Computed values

Calculations on the silver chromium selenide AgCrSe2 (No. 160) (+0.5% (0001) biaxial strain) with DFT (PBE) yield a maximum local spin moment of 2.844 Bohr magnetons, a strain energy per atom of 0.292 meV/atom and a direction-averaged in-plane stress σip (positive for tension) of 0.433 GPa. In experiments on unstrained AgCrSe2 (layered R3m, ordered Ag), the ordered moment is 2.58 μB (for Cr, 1.5 K, neutron powder diffraction).

Calculations on Sr2ScCoO5 (Ima2) with DFT (r2SCAN) yield a maximum local spin moment of 2.860 Bohr magnetons.

With DFT (LDA), we obtain for GeCrTe3 (No. 148) ((0001)-plane biaxial strain: +2%, cell clamped out of plane) a maximum local spin moment of 3.475 Bohr magnetons. When unstrained GeCrTe3 (layered van der Waals crystal, ferromagnetic, R-3) is measured, the ordered moment is 3 μB (single crystal, for Cr, 10 K, magnetization).

With DFT (PBE), we obtain for TaMoIn6 intermetallic (No. 123) (+1.5% (100) biaxial strain) a maximum local spin moment of 0.968 Bohr magnetons, a strain energy per atom of 3.993 meV/atom and a direction-averaged in-plane stress σip (positive for tension) of 1.927 GPa.

With hybrid DFT (HSE06), we obtain for LaAs2FeO6 (No. 160) a maximum local spin moment of 4.207 Bohr magnetons.

Calculations on a sheet of CoBr2 with DFT (PBE) yield a maximum local spin moment of 2.474 Bohr magnetons.

With HSE06@PBE, we obtain for the lithium iridium oxide Li2IrO3 (No. 12) (under uniaxial strain of +3% in the [001] direction) a maximum local spin moment of 0.559 Bohr magnetons. In experiments on Li2IrO3 (Fddd), the ordered moment is 0.47 μB (for Ir, for a moment that rotates on an ellipse, at 5.6 K, by neutron diffraction, on a powder).

With DFT (LDA), we obtain for Sc2BiFeO6 (Cm) a maximum local spin moment of 3.785 Bohr magnetons.

With DFT (r2SCAN), we obtain for the tungsten titanium rhenium sulfide WTi2ReS8 (No. 187) (+1.6% (0001) biaxial strain) a maximum local spin moment of 0.562 Bohr magnetons.

With DFT (PBEsol), we obtain for alpha-LiFePO4 (under uniaxial strain of +1% in the [100] direction) (remark: not the ground state) a maximum local spin moment of 3.584 Bohr magnetons, a strain energy per atom of 0.234 meV/atom and a uniaxial stress (tension positive) of 1.068 GPa. In the lab, unstrained LiFePO4 (olivine, Pnma) shows an ordered moment of 3.93 μB (single crystal, for Fe, 10 K, single-crystal neutron diffraction).

With DFT (PBE), we obtain for LaMn4Cu intermetallic (No. 38) a maximum local spin moment of 3.390 Bohr magnetons.

With PBE+U, we obtain for K2Mn2Sn2O7 (P-31m) a maximum local spin moment of 4.610 Bohr magnetons.

Calculations on the cadmium manganese oxide Cd2Mn3O8 (No. 12) (+3% (010) biaxial strain) with PBEsol+U yield a maximum local spin moment of 2.995 Bohr magnetons.

With DFT (r2SCAN), we obtain for CuCo7V4O16 (Pmm2) a maximum local spin moment of 2.800 Bohr magnetons.

With DFT (PBE), we obtain for Mn2GaAl2 (P4/m) a maximum local spin moment of 2.460 Bohr magnetons.

With r2SCAN+rVV10, we obtain for cubic LaCoO3 (No. 221) (10 GPa) (remark: doubtful) a maximum local spin moment of 0.000 Bohr magnetons.